DFT results

Calculations on Zr₄ScS₈ (space group R3̄m, rhombohedral) with r²SCAN yield a formation enthalpy of -1.91 eV atom⁻¹.
With r²SCAN, we obtain for Sr₃Ge₄ (space group Immm, orthorhombic) a formation enthalpy of -0.61 eV atom⁻¹.
With r²SCAN+rVV10, we obtain for K3Ba2PaS6 (space group C2/m) a formation enthalpy of -2.00 eV atom⁻¹.
Calculations on RhNi₄Mg (space group F4̄3m, cubic) with r²SCAN yield a formation enthalpy of -0.04 eV atom⁻¹.
Calculations on AgMnHF6 (space group P1) with r²SCAN+U yield a formation enthalpy of -2.02 eV atom⁻¹.
With r²SCAN, we obtain for D022 VAl3 (space group I4/mmm) a formation enthalpy of -0.34 eV atom⁻¹. Experiment gives VAl3 (I4/mmm) a formation enthalpy of -111 kJ/mol (at 298 K, by calorimetry).
With r²SCAN, we obtain for InAg₃La₂ (space group Fmmm, orthorhombic) a formation enthalpy of -0.38 eV atom⁻¹.
Calculations on C₂₄H₂₂N₄O₈S₂ (space group P1̄, triclinic) with r²SCAN+rVV10 yield a formation enthalpy of -0.27 eV atom⁻¹.
With r²SCAN, we obtain for BiCaNa₂F₈ (space group Pmmm, orthorhombic) a formation enthalpy of -2.97 eV atom⁻¹.
With r²SCAN, we obtain for Y2IrZn (space group Fm-3m) a formation enthalpy of -0.66 eV atom⁻¹.
Calculations on Sc2AgIn (space group P4/mmm) with r²SCAN yield a formation enthalpy of -0.41 eV atom⁻¹.
Calculations on YCeO₂Se (space group Cm, monoclinic) with r²SCAN yield a formation enthalpy of -3.37 eV atom⁻¹.
With r²SCAN, we obtain for AlAg₃Ba₃ (space group C2/m, monoclinic) a formation enthalpy of -0.24 eV atom⁻¹.
Calculations on Pd₆BP (space group P3̄1c, trigonal) with r²SCAN yield a formation enthalpy of -0.35 eV atom⁻¹.
With r²SCAN, we obtain for Pt₁₂NiMg₃ (space group P4/mmm, tetragonal) a formation enthalpy of -0.49 eV atom⁻¹.
Calculations on Hf2Ni2Sn (space group P4/mbm) with r²SCAN yield a formation enthalpy of -0.57 eV atom⁻¹.
Calculations on Al₅NiFe (space group Amm2, orthorhombic) with r²SCAN yield a formation enthalpy of -0.32 eV atom⁻¹.
With r²SCAN, we obtain for MnBaN₂ (space group Cmce, orthorhombic) a formation enthalpy of -0.82 eV atom⁻¹.
With r²SCAN, we obtain for CoZr₃Si₃ (space group C2/m, monoclinic) a formation enthalpy of -0.92 eV atom⁻¹.
With r²SCAN+rVV10, we obtain for Zn₂BiKCl₈ (space group R3̄, rhombohedral) a formation enthalpy of -1.49 eV atom⁻¹.
Calculations on RbPtIrO6 (space group P312) with r²SCAN yield a formation enthalpy of -0.84 eV atom⁻¹.
Calculations on InCu₃Sr₄ (space group Pmm2, orthorhombic) with r²SCAN yield a formation enthalpy of -0.13 eV atom⁻¹.
Calculations on VLa₃CaO₈ (space group Cmcm, orthorhombic) with r²SCAN yield a formation enthalpy of -3.44 eV atom⁻¹.
With r²SCAN, we obtain for NaAsO₃NH₃ (space group P6₃, hexagonal) a formation enthalpy of -1.10 eV atom⁻¹.